DFT results

Formula	Symmetry	Theory	Result	experiment
Mn2FeRh3	P4/mmm	r2SCAN	mean atomic volume 13.8 A^3/atom	-
Sr3Zn4Al2	C2/m	r2SCAN	stiffness matrix element C44 25.9 GPa; stiffness matrix element C55 17.6 GPa; stiffness matrix element C66 29.6 GPa; stiffness matrix element C15 4.2 GPa; stiffness matrix element C25 0.5 GPa; stiffness matrix element C35 -6.6 GPa	-
HfNiPdAl	P-3m1	r2SCAN	stiffness matrix element C11 259 GPa; stiffness matrix element C12 131 GPa; stiffness matrix element C13 116 GPa; stiffness matrix element C33 253 GPa; stiffness matrix element C44 60.1 GPa; stiffness matrix element C14 -13.5 GPa	-
MnNpBr6	R-3	r2SCAN+U	number of electrons in occupied 3d states per Mn atom 5.2; occupied Mn 3d band centre relative to the VBM -3.29 eV; number of electrons in occupied 6d states per Np atom 2.2; number of electrons in occupied 5f states per Np atom 3.8; occupied Np 5f band centre relative to the VBM -1.30 eV; number of electrons in occupied 4p states per Br atom 5.3	-
SrNiPdSi2	I-4m2	r2SCAN	hyperbolic window width 0.00 eV; mean imaginary dielectric constant ε₂ due to interband transitions at wavelengths of 800 to 2500 nm 22	-
Pd6Au5Al	Cmmm	r2SCAN	(ρλ)_max (worst transport axis) 13.9 ×10⁻¹⁶ Ω m²	-
SrScOsO6	P312	r2SCAN	μ_0M_s 0.091 T	-
Rb2SnAs2S6	P-3	r2SCAN+rVV10	energy offset between the first and second valence bands 0.12 eV	-
FeRhTeO6	P42nm	r2SCAN+U	Curie–Weiss θ -88 K	-
CN	Pnnm	r2SCAN with spin–orbit coupling	hole-band spin splitting 0.00 meV; spin-splitting parameter α of the valence band 0.00 eV Å; spin splitting ΔCB 0.00 meV; linear spin-splitting coefficient of the conduction band 0.00 eV Å	-
La2Mg2Co	P4/mmm	r2SCAN	formation energy from the elements -0.03 eV/atom	-
EuInCl3	Cmcm	r2SCAN+rVV10	convex hull distance ΔE_hull 84 meV atom⁻¹; atomisation energy per atom 3.84 eV/atom; calculated density 4.20 g/cc	-
CrVO4-type InPO4	-	r2SCAN	mean atomic volume 12.2 A^3/atom	volume 11.75 Å³/atom (diffraction)
KCu2Cl4	Fddd	r2SCAN	average spin moment per Cu atom including induced moments 0.50 Bohr magnetons	-
FePd4Cu3	P4/mmm	r2SCAN	Fe local moment 3.50 Bohr magnetons; Pd local moment 0.17 Bohr magnetons	-
Rh6Sn3B2Bi2	P-62m	r2SCAN	Rh–B nearest-neighbor distance 2.17 Å; Sn–B nearest-neighbor distance 2.69 Å; Rh–Bi nearest-neighbor distance 2.93 Å	-
Rb3Hg2Cl5F2	I4/mmm	r2SCAN+rVV10	formation energy from the elements -1.75 eV/atom	-
SrZnSi	P63/mmc	r2SCAN	real relative permittivity (n² − k²) at 633 nm 6.9; absorptive part ε2 of the complex permittivity for 633 nm light 21	-
Ca2AgIrO6	P1	r2SCAN shifted to the HSE06 gap	n∞ 3.12; high-frequency dielectric constant ε∞ 9.73; real part of the complex refractive index at 589 nm 3.29; optical birefringence (λ → ∞) 0.733; Δn(589 nm) 1.002; direct absorption onset at α = 1 μm⁻¹ 1.49 eV	-
Ag2Au	Immm	r2SCAN	B0 119 GPa	-
chalcopyrite AgInS2	I-42d	r2SCAN	bulk modulus divided by modulus of rigidity 3.95; compressional wave velocity 4.04 km s⁻¹; transverse sound velocity 1.76 km s⁻¹; Debye sound velocity vD 1.98 km s⁻¹; Debye characteristic temperature 203 K; minimum lattice contribution to the thermal conductivity 0.50 W/(m K)	Debye temperature 201 K (chalcopyrite)
Mg7Zr2	P-31m	r2SCAN	ħω_p 2.57 eV; Fermi velocity vF (rms) 3.51 ×10⁵ m/s; λ × ρ0 29.2 ×10⁻¹⁶ Ω m²; minimum plasma frequency 2.57 eV; largest principal plasma frequency 2.58 eV; figure of merit ρλ along the optimal transport axis 25.1 ×10⁻¹⁶ Ω m²	-
HgGeI4	C2/m	r2SCAN+rVV10 shifted to the HSE06 gap	calculated energy difference ΔE (absorption onset minus band gap) 0.65 eV; direct absorption onset at α = 10 μm⁻¹ 2.52 eV; coefficient of direct absorption for 589 nm light 0.00 per μm; photovoltaic efficiency limit of a 0.5 μm film from direct optical transitions 11.4 %	-
ZrPtCu4	F-43m	r2SCAN	shear modulus 75.5 GPa; Young's modulus 199 GPa; negative ratio of transverse to axial strain 0.32; calculated density 11.2 g/cc; bulk modulus 184 GPa; universal anisotropy factor AU 0.02	-
K3SbTe4	I-43m	r2SCAN+rVV10	mean atomic volume 37.6 A^3/atom	-
Sc3Co4Si4	Immm	r2SCAN	logarithmic volume derivative of the magnetic moment 3.49; bulk modulus 127 GPa	-
ScIr2Zn	P4/mmm	r2SCAN	density of states at the Fermi energy 0.30 per eV per atom	-
CoZnGa	Pmmm	r2SCAN	volume-normalized absorption cross section of a small nanosphere in water (400–700 nm) 19 μm²/μm³; volume-normalized absorption cross section of a small nanosphere in water (700–1350 nm) 5.0 μm²/μm³	-
Mg2Zn3SeS4	I-4m2	r2SCAN	density-of-states mass of conduction electrons 0.22 m₀; effective DOS Nc (T = 300 K) 2.7e+18 cm⁻³; E_CB2 − E_CB1 0.80 eV; effective mass of holes 1.4 m₀; hole DOS effective mass 3.6 m₀; effective density of states in the valence band at 300 K 1.7e+20 cm⁻³	-
Sr3CaBi2	Ibam	r2SCAN+rVV10	calculated VBM–CBM gap 0.16 eV	-
La6RuIr	R-3	r2SCAN	R(450 nm) 50 %; R(550 nm) 53 %; R(633 nm) 57 %; R(650 nm) 58 %	-
LaCo2GeP	I4mm	r2SCAN	stiffness matrix element C11 245 GPa; stiffness matrix element C12 56.6 GPa; stiffness matrix element C13 79.6 GPa; stiffness matrix element C33 125 GPa; stiffness matrix element C44 91.8 GPa; stiffness matrix element C66 74.4 GPa	-